Computed values

AM05 predicts that HfCrN2 in P-3m1 (remark: doubtful: it includes the strain energy of another functional's geometry) has a formation energy per atom of -0.88 eV/atom.

DFT-PBE predicts that Zn3SO2 in Cmc2_1 (under biaxial strain of +0.5% in the (001) plane) has a unit cell dimension a of 10.49 Å, a b lattice parameter of 6.000 Å, a c lattice constant of 5.596 Å, a mass density of 4.907 g/cm³, a mean nearest-neighbour distance of 2.075 Å and a shortest Zn–X distance (X in the first shell) of 2.021 Å.

DFT-PBEsol gives HfSn3S8 in R-3m (+0.5% biaxial strain in the (0001) plane) a reciprocal of the direction-averaged inverse hole effective mass of 0.924 m_e, a strain energy per atom of 0.215 meV/atom and an avg. in-plane stress (+ = tension) of 0.459 GPa.

PET-OMat-S (machine-learned potential) gives NbVN2 in P3m1 an elastic modulus C44 of 29.47 GPa, a VRH Poisson's ratio of 0.433, a speed of sound (longitudinal, polycrystalline) of 6.618 km/s, a S-wave velocity of the polycrystalline material of 2.270 km/s and a Debye temperature derived from elastic moduli of 333.9 K.

DFT-PBE predicts that MgSc6HfO12 in C2 has an electron effective mass of 0.78 m_e.

DFT-PBE gives TiNbB2 in P4/mmm a mean density of states in a window of roughly ±0.2 eV centred on EF of 0.358 states/eV per atom, a Fermi-surface average of vF of 6.660 10⁵ m/s, a modulus of rigidity (Hill average) of 124.0 GPa, a VRH-averaged elastic modulus E of 309.5 GPa, an elastic modulus C11 of 359.3 GPa and an elastic modulus C12 of 180.6 GPa.

BLYP predicts that Sr2HfNbO6 in P4/mmm (external pressure of 5 GPa) has a mean density of states in a window of roughly ±0.2 eV centred on EF of 0.251 states/eV per atom.

DFT-PBEsol gives NiCu2Al3 in P4/mmm a formation energy per atom of -0.37 eV/atom.

SCAN gives HgTi3 in Pm-3m a mean density of states in a window of roughly ±0.2 eV centred on EF of 1.251 states/eV per atom.

DFT-PBE gives In2O3 in C2/m an atomic volume of 13.8 Å³/atom. Experimentally, In2O3 (R-3c) has a volume of 12.61 Å³/atom (diffraction).

r2SCAN+D3(BJ)-ATM gives Li3LaBi2 in P-3m1 (under biaxial strain of -1% in the (0001) plane) an atomic volume of 23.7 Å³/atom. Measurements on unstrained Li3LaBi2 (P-3m1) find a volume of 24.06 Å³/atom (200 K, diffraction).

vdW-DF-C09 gives WVSe2Te2 in P-6m2 a formation energy per atom of -0.39 eV/atom.

PET-MAD-S 1.6 (machine-learned potential) gives a freestanding sheet of TaMoSe4 (uniaxial strain of -3% in the sheet plane, transverse to the shortest primitive vector) a strain energy per atom of 7.741 meV/atom and a σ2D (uniaxial, tensile positive) of -2.443 N/m.

DFT-PBEsol predicts that CrVO3 in R3c (shear strain of +4.5% between the [1-100] and [11-20] directions) has a mean density of states in a window of roughly ±0.2 eV centred on EF of 0.505 states/eV per atom, a spin polarisation of the electronic states near the Fermi level of -100 % and a maximum spin magnetic moment on a single atom of 2.465 Bohr magnetons.

DFT-r2SCAN predicts that SnSi7 in Pm has a minimum optical phonon frequency ω_min at the Γ point (imaginary modes negative) of 57.92 cm^-1.

r2SCAN+rVV10 predicts that GaAs (remark: without LO-TO splitting) has a maximum zone-center phonon frequency (no LO-TO splitting) of 269 cm^-1. In experiments on it, the highest zone-centre phonon is 269 cm⁻¹ (far-infrared ellipsometry).

SevenNet-0+D3(BJ) (machine-learned potential) gives Hf3S4Se2 in Cm (under biaxial strain of +1% in the (010) plane) a strain energy per atom of 1.226 meV/atom and an avg. in-plane stress (+ = tension) of 0.855 GPa.

GFN1-xTB (tight binding) gives ordered WS1.75Se0.25 in Cm a reciprocal of the direction-averaged inverse hole effective mass of 0.676 m_e.

SCAN gives tetragonal perovskite PbTiO3 (under biaxial strain of +1.5% in the (001) plane) an atomic volume of 12.6 Å³/atom. When unstrained PbTiO3 (P4mm) is measured, the volume is 12.63 Å³/atom (diffraction).

DFT-PBEsol predicts that Li4AgF5 in C2/m has a shortest Li–X distance (X in the first shell) of 1.915 Å and a d_max from Li to its first coordination shell of 2.100 Å.

revPBE gives ordered Sn0.5Si0.5C in P6_3mc a computed minimum direct energy gap of 2.501 eV.

DFT-PBE predicts that rock-salt SnTe in Fm-3m (+1.5% biaxial strain in the (001) plane) has an atomic volume of 33.7 Å³/atom. As measured, unstrained SnTe (Fm-3m) has a volume of 31.45 Å³/atom (diffraction).

CHGNet 0.3.0 (machine-learned potential) predicts that SiO2 in P6_322 (under biaxial strain of -0.75% in the (11-20) plane) has a strain energy per atom of 0.404 meV/atom and an avg. in-plane stress (+ = tension) of -0.697 GPa.

DFT-r2SCAN gives a freestanding sheet of ordered GaSe0.5S0.5 (both in-plane lattice constants changed by +2%) an E_vac − E_CBM of 4.11 eV.

DFT-PBEsol predicts that HfZrTi2W8 in P3m1 (-1.2% biaxial strain in the (0001) plane) has a mean density of states in a window of roughly ±0.4 eV centred on EF of 0.593 states/eV per atom.

DFT-PBEsol predicts that HfVO4 in Pmmn (external pressure of 8 GPa) has a unit cell dimension a of 3.433 Å, a b lattice parameter of 3.387 Å, a c lattice constant of 9.901 Å, a mass density of 8.463 g/cm³, a mean nearest-neighbour distance of 1.965 Å and a mean V-site bond distance (CN = 8) of 2.084 Å.

vdW-DF-cx gives MnFeCo in I4mm (ε = -3% along [110], all other strain components zero) (remark: doubtful) a computed bandgap of 0.00 eV.

DFT-PBE predicts that ordered Mg0.75Zn0.25O in Pmmm has a unit cell dimension a of 3.024 Å, a b lattice parameter of 4.268 Å, a c lattice constant of 6.038 Å, a mass density of 4.311 g/cm³, a mean nearest-neighbour distance of 2.124 Å and a smallest separation between any zinc atom and another atom of 2.134 Å.

DFT-PBEsol gives Zr4Nb2C3N3 in P-3m1 (P-3m1 atomic arrangement with 17% mixed pairs) a computed bandgap of 0.00 eV.

DFT (LDA) gives CdI2-type TiTe2 a mean density of states in a window of roughly ±0.2 eV centred on EF of 0.469 states/eV per atom and a Fermi-surface average of vF of 4.696 10⁵ m/s.

SevenNet-0+D3(BJ) (machine-learned potential) gives In2GaAlO6 in R3 (+1.5% biaxial strain in the (10-10) plane) an atomic volume of 11.2 Å³/atom.

DFT-PBE predicts that ScAlO3 in Cm (under biaxial strain of -2% in the (100) plane) has a d_max from O to its first coordination shell of 2.148 Å and a perpendicular strain ε⊥ along the (100) normal of 2.118 %.